First-principles data

Task: estimate the MACE-MPA-0+D3(BJ) (machine-learned potential) result for ZnAl2GeO6 (space group P-3m1) (remark: without LO-TO splitting).
Answer: maximum zone-center phonon frequency (no LO-TO splitting) 811 cm⁻¹

Task: estimate the PET-OMat-S (machine-learned potential) result for rhombohedral CaNi₂Si (space group R3̄m) (remark: without LO-TO splitting).
Answer: maximum zone-center phonon frequency (no LO-TO splitting) 376 cm⁻¹

Task: estimate the DFT-PBEsol result for trigonal In₂Ga₃AlSb₆ (space group P3m1) (remark: without LO-TO splitting).
Answer: maximum zone-center phonon frequency (no LO-TO splitting) 311 cm⁻¹

Task: estimate the DFT-PBEsol result for rutile GeO2 (space group P42/mnm) (-1.5% biaxial strain in the (110) plane) (remark: without LO-TO splitting).
Answer: maximum zone-center phonon frequency (no LO-TO splitting) 852 cm⁻¹
When unstrained GeO2 (rutile-type, P42/mnm) is measured, the highest zone-centre phonon is 873 cm⁻¹ (300 K, micro-Raman spectroscopy).

Q: What does rVV10 give for trigonal NbTiS₃Te (space group P3m1) (remark: without LO-TO splitting)?
A: The maximum zone-center phonon frequency (no LO-TO splitting) is 377 cm⁻¹.

Q: What does DFT-PBEsol give for tetragonal Al₅As₂Sb₃ (space group I4̄m2) (remark: without LO-TO splitting)?
A: The maximum zone-center phonon frequency (no LO-TO splitting) is 352 cm⁻¹.

Task: estimate the DFT-r2SCAN result for monoclinic Pt₂Ge₂TeS (space group P2₁) (20 GPa) (remark: without LO-TO splitting).
Answer: maximum zone-center phonon frequency (no LO-TO splitting) 354 cm⁻¹

Task: estimate the DFT-PBEsol result for orthorhombic TiAg (space group Pmma) (-1.2% equibiaxial strain in (010)) (remark: without LO-TO splitting).
Answer: maximum zone-center phonon frequency (no LO-TO splitting) 236 cm⁻¹

Q: What does DFT-HSE06 give for purple plague (AuAl₂) (space group Fm3̄m) (-1.5% (111) biaxial strain, out-of-plane dimension fixed) (remark: without LO-TO splitting)?
A: The maximum zone-center phonon frequency (no LO-TO splitting) is 277 cm⁻¹.

Q: What does DFT-PBEsol give for rhombohedral LuRhH₆ (space group R3̄m) (same cell size and shape as LaRhH₆) (remark: without LO-TO splitting)?
A: The maximum zone-center phonon frequency (no LO-TO splitting) is 1950 cm⁻¹.

Task: estimate the DFT-r2SCAN result for cubic Ba₂RuInO₆ (space group Fm3̄m) (+1% equibiaxial strain in (111)) (remark: not the ground state; without LO-TO splitting).
Answer: maximum zone-center phonon frequency (no LO-TO splitting) 747 cm⁻¹

Task: estimate the DFT-PBEsol result for orthorhombic SrMoO₄ (space group Cmcm) (remark: without LO-TO splitting).
Answer: maximum zone-center phonon frequency (no LO-TO splitting) 904 cm⁻¹
When SrMoO4 (I41/a) is measured, the highest zone-centre phonon is 886 cm⁻¹ (powder, FT-Raman).